| compound | symmetry | system | method | remark | result | experiment |
|---|---|---|---|---|---|---|
| ordered CdS0.5Se0.5 | R3m | ε_biax = -1% in the (0001) plane | DFT-PBEsol | - | lowest optical-branch frequency at the BZ center (negative for an imaginary mode) 35.55 cm-1 | - |
| Hf3ZrO8 | P-4m2 | - | DFT-PBEsol | - | computed energy gap 4.34 eV | - |
| AlMo4Se8 | F-43m | initially F-43m | PET-OMat-S (machine-learned potential) | - | formation energy -0.65 eV/atom | - |
| ordered Cd0.375Hg0.375Zn0.25Se | Cmm2 | ε_biax = +2.4% in the (001) plane | DFT-r2SCAN | - | computed energy gap 0.36 eV | - |
| Mg3ZnS4 | Pm-3m | -2.25% biaxial strain in the (001) plane | RPBE | - | atomic volume 17.5 Å^3/atom | - |
| Zn6S3SeTe2 | P3m1 | - | PET-OMAD-S (machine-learned potential) | - | lowest optical-branch frequency at the BZ center (negative for an imaginary mode) 27.36 cm-1 | - |
| 4H-Ag | - | initially P63/mmc | EAM (force field) | - | atomic volume 17.2 Å^3/atom | volume 18.04 Å³/atom (diffraction) |
| Sc3AlN4 | Pm | -3% biaxial strain in the (010) plane | DFT-HSE06 | - | computed Eg (direct) 2.619 eV | - |
| GeF2 | P212121 | -3% biaxial strain in the (100) plane | DFT (LDA) | - | atomic volume 14.1 Å^3/atom | unstrained GeF2 (P212121): volume 16.73 Å³/atom (diffraction) |
| ordered Zn0.5Hg0.5I2 | P-4m2 | ε_biax = +1.2% in the (001) plane | PET-OMat-S+D3(BJ) (machine-learned potential) | - | ΔE vs. the undeformed cell 0.847 meV per atom; average in-plane stress (tensile positive) 0.289 GPa | - |
| Ac2SnZn | Fm-3m | ε_biax = +0.5% in the (001) plane | DFT-r2SCAN | - | crystal density 8.145 g/cm^3; mean distance to the closest neighbouring atom 3.483 Å; shortest Sn nearest-neighbour distance 3.483 Å; d_max from Sn to its first coordination shell 3.483 Å; strain along the (001) plane normal -0.619 % | - |
| Co3Si | P63/mmc | collinear AFM, moments changing sign from one (0001) plane to the next | DFT-r2SCAN | - | magnetic moment per atom 0.00 μB/atom | - |
| Al3Rh | P-6m2 | at the lattice parameters of CoAl3 | DFT-PBEsol | - | density of states within about 0.2 eV of the Fermi energy 0.439 states/eV per atom; mean Fermi velocity ⟨vF⟩ 5.235 10⁵ m/s | - |
| WVO4 | Cmmm | +1.2% uniaxial strain along [100] | DFT-PBE | - | density of states within about 0.2 eV of the Fermi energy 0.438 states/eV per atom; DOS spin polarization near EF 55.03 %; maximum site-projected spin moment 1.668 μB; ΔE vs. the undeformed cell 2.295 meV per atom; uniaxial stress σ (positive in tension) 5.960 GPa | - |
| Al5NiPt | R3m | - | DFT-PBEsol | - | formation energy -0.34 eV/atom | - |
| O6PbSnSrTi | P4/mmm | - | DFT-PBEsol | - | atomic volume 12.7 Å^3/atom | - |
| PbTe2Zn | P3m1 | - | PET-MAD-S 1.6 (machine-learned potential) | doubtful: it relaxed to a cell whose proportions differ from the given one's by over 8% | formation energy -0.38 eV/atom | - |
| ordered Hf0.5Zr0.5O2 | P-4m2 | uniaxial strain ∥ [110]: +1.6% | WC | doubtful | harmonic mean of the directional hole effective masses 1.556 m0 | - |
| ordered Ga0.5Al0.5P0.5Sb0.5 | R3m | - | PET-OMat-S (machine-learned potential) | - | stiffness matrix element C44 29.94 GPa | - |
| GaO3Sc | R32 | - | DFT-PBE | - | lowest optical-branch frequency at the BZ center (negative for an imaginary mode) 157.9 cm-1 | - |
| GeNi3Si3Ta | Pm | - | revPBE | - | density of states within about 0.2 eV of the Fermi energy 0.416 states/eV per atom | - |
| AlB5N6 | P3m1 | - | DFT (LDA) | - | density of states within about 0.4 eV of the Fermi energy 0.106 states/eV per atom | - |
| OPb | Pmn21 | - | rev-vdW-DF2 | - | crystal density 9.720 g/cm^3; mean distance to the closest neighbouring atom 2.250 Å; lattice constant a 3.528 Å; unit-cell parameter b 6.054 Å; average distance from the Pb site to its 3 nearest neighbors 2.358 Å | OPb (tetragonal, P4/nmm): density 9.355 g/cm³ |
| AsB4P2Sb | R3m | - | GFN1-xTB (tight binding) | - | atomic volume 13.4 Å^3/atom | - |
| GeSe2 | - | free-standing 2D crystal | AM05 | - | WF 5.50 eV | - |
| Mn3Al | I4/mmm | - | DFT-PBEsol | - | formation energy -0.10 eV/atom | - |
| laurite (RuS2) | - | at the lattice parameters of NiS2 | DFT-r2SCAN | - | computed energy gap 0.67 eV | unstrained RuS2 (Pa-3): band gap 1.3 eV (indirect) |
| Ge2Sc2Te5 | P-3m1 | - | DFT (LDA) | - | conduction-band effective mass 0.58 m0 | - |
| Pt2S2SeSnTe3 | - | free-standing 2D crystal, ε = +2.4% along the shortest lattice translation, zero transverse strain | vdW-DF-cx | doubtful | electron affinity 4.24 eV | - |
| BaO2PbS | P4/mmm | external pressure of 4.5 GPa | revTPSS | doubtful | density of states within about 0.2 eV of the Fermi energy 0.212 states/eV per atom | - |
| ordered Li3P0.5As0.5 | P-6m2 | ε_biax = +4.5% in the (10-10) plane | HSE06@PBE | - | computed Eg (direct) 2.124 eV | - |
| Bi2Ge2SeTe4 | Cm | +3% biaxial (001) strain at constant perpendicular cell length | DFT-PBEsol | doubtful: the gap is so narrow that the bands may be inverted | conduction-band effective mass 0.10 m0 | - |